First-principles data

InAlN2 [Cm] by r²SCANh → calculated band gap 2.27 eV; vs lab value: Al0.5In0.5N (alloy, wurtzite, P63mc): optical gap = 2.56 eV (film, sputtered on sapphire, degenerate n-type 10^20-10^21 cm-3, Burstein-Moss shifted)
NbRuNiCu [Pmmm] by HSE → volume 13.1 Å³/atom
diindium pentatelluride [I4/m], -4.5% biaxial strain in the (001) plane by mBJ → calculated band gap 1.04 eV
Sn<sub>2</sub>V<sub>6</sub>O [P-3m1] by LDA → density of states within about 0.2 eV of the Fermi level 0.695 states/eV per atom
Ag2PbO2 [C2/c], +2.4% biaxial strain in the (010) plane by r²SCAN → lattice constant a 8.876 Å, lattice constant b 8.596 Å, lattice constant c 6.231 Å, density 8.448 g/cm³, mean distance to the nearest neighbour 2.133 Å, shortest distance from Ag to its first shell of neighbours 2.101 Å; vs lab value: Ag2PbO2 (C2/c): b = 8.704 Å (crystal structure refinement, on the paper's own axes)
WSc [P4/nmm] by optB88-vdW → density of states within about 0.2 eV of the Fermi level 0.822 states/eV per atom, mean Fermi velocity 3.205 10⁵ m/s
HfAgBaNaSe<sub>4</sub> [I-4] by HISS → volume 29.3 Å³/atom
ordered In<sub>1.5</sub>Al<sub>0.5</sub>S<sub>3</sub> [Cm], +2.4% shear strain between [100] and [010] by CHGNet 0.3.0+D3(BJ) (machine-learned potential) (remark: without LO-TO splitting) → highest zone-center phonon frequency 481 cm-1
Hf<sub>3</sub>STe<sub>5</sub> [P3m1] by r²SCAN+rVV10 → density of states within about 0.2 eV of the Fermi level 0.177 states/eV per atom, shear modulus (Hill average) 20.69 GPa, Young's modulus (Hill average) 49.97 GPa, elastic constant C11 88.40 GPa, elastic constant C12 16.47 GPa, elastic constant C13 9.63 GPa
ordered Sb<sub>2</sub>Se<sub>0.5</sub>Te<sub>2.5</sub> [R-3m] by r²SCAN+rVV10 → formation energy -0.16 eV/atom
Ag<sub>3</sub>Ni<sub>2</sub>Rh [P4/mmm] by MACE-MPA-0 (machine-learned potential) → elastic constant C44 74.39 GPa, Poisson's ratio (Hill average) 0.325, longitudinal speed of sound in a polycrystal 4.268 km/s, transverse speed of sound in a polycrystal 2.175 km/s, elastic Debye temperature 294.7 K
HfCo2Ga [Fm-3m] by TPSS → volume 13.3 Å³/atom